Simulation summary

In2SeBr4 [I4/mmm] by rev-vdW-DF2 (remark: without LO-TO splitting) → top optical phonon 164 cm-1
niggliite (PtSn) by BLYP (remark: without LO-TO splitting) → top optical phonon 156 cm-1
triclinic Hg2 I2 Sb1 [P1̄, No. 2] by r2SCAN+D3(BJ) (remark: without LO-TO splitting) → top optical phonon 179 cm-1
orthorhombic Co1 Zn1 Zr1 [Cmcm, No. 63], under uniaxial strain of +1.6% in the [001] direction, other dimensions fixed by DFT-PBEsol (remark: without LO-TO splitting) → top optical phonon 253 cm-1
tetragonal Ag2 Ge1 Hg1 Te4 [I4̄2m, No. 121] by PET-OMAD-S (machine-learned potential) (remark: without LO-TO splitting) → top optical phonon 213 cm-1
Sc3Cu2Zn3 [P-62m] by PET-OMAD-S (machine-learned potential) (remark: without LO-TO splitting) → top optical phonon 238 cm-1
trigonal Hg1 Mg3 S2 Te2 [P3m1, No. 156] by MACE-MPA-0 (machine-learned potential) (remark: without LO-TO splitting) → top optical phonon 347 cm-1
orthorhombic Ga1 V1 [Cmcm, No. 63] by hybrid DFT (HSE06) (remark: without LO-TO splitting) → top optical phonon 329 cm-1
tetragonal Ba4 Zn1 [I4/m, No. 87] by DFT-PBEsol (remark: without LO-TO splitting) → top optical phonon 100 cm-1
trigonal Pt2 Sc3 [P3̄m1, No. 164] by PET-OMat-S (machine-learned potential) (remark: without LO-TO splitting) → top optical phonon 244 cm-1
Cs3PS3 [R3m], +1.5% uniaxial strain along [1-100], other dimensions held by DFT-PBEsol (remark: without LO-TO splitting) → top optical phonon 439 cm-1
hexagonal Au1 Cu1 Ga2 O4 [P6̄m2, No. 187], at 4 GPa by DFT (r2SCAN) (remark: without LO-TO splitting) → top optical phonon 764 cm-1
orthorhombic Bi2 Br1 I1 S2 [Pmm2, No. 25] by r2SCAN+D3(BJ) (remark: without LO-TO splitting) → top optical phonon 220 cm-1
monoclinic Se3 Sn1 Te2 Zn4 [Cm, No. 8] by DFT (r2SCAN) (remark: without LO-TO splitting) → top optical phonon 221 cm-1
monoclinic Pt1 S2 Se1 Sn1 [C2/m, No. 12], (010) biaxial strain, ε∥ = -2.25%, ε⊥ = 0 by rVV10 (remark: without LO-TO splitting) → top optical phonon 355 cm-1
monoclinic Be2 Bi3 Sb1 Si2 [C2, No. 5] by DFT-PBEsol (remark: without LO-TO splitting) → top optical phonon 490 cm-1
hexagonal Ag2 Ti1 [P6/mmm, No. 191] by PET-OMAD-S (machine-learned potential) (remark: without LO-TO splitting) → top optical phonon 199 cm-1
tetragonal As2 Hf1 Ir2 Zr1 [P4̄m2, No. 115] by hybrid DFT (HSE06) (remark: without LO-TO splitting) → top optical phonon 250 cm-1
BaCaAs2 [P-6m2], -2% uniaxial strain along [1-100] by PET-OMat-S+D3(BJ) (machine-learned potential) (remark: without LO-TO splitting) → top optical phonon 205 cm-1
tetragonal Ba2 Cr1 Mg1 O6 [I4/mmm, No. 139], using the Sr₂MgCrO₆ cell parameters by PET-MAD-S 1.6 (machine-learned potential) (remark: without LO-TO splitting) → top optical phonon 783 cm-1
AlB3N4 [P-4m2], at 6 GPa by DFT-PBEsol (remark: without LO-TO splitting) → top optical phonon 1179 cm-1
tetragonal Ag2 Cu1 Si1 Te4 [I4̄2m, No. 121], under uniaxial strain of +3% in the [001] direction, other dimensions fixed by DFT-PBEsol (remark: without LO-TO splitting) → top optical phonon 308 cm-1
wurtzite boron nitride, sheared by +2.25% between the [112̄0] and [11̄00] axes by optB88-vdW (remark: without LO-TO splitting) → top optical phonon 1122 cm-1; vs experiment: unstrained BN (hexagonal, P63/mmc): highest zone-centre phonon = 1370 cm⁻¹ (Lorentz oscillator parameters from literature infrared data)
Hf2PdSi2 [Immm], at 3 GPa by PET-OMat-S (machine-learned potential) (remark: without LO-TO splitting) → top optical phonon 449 cm-1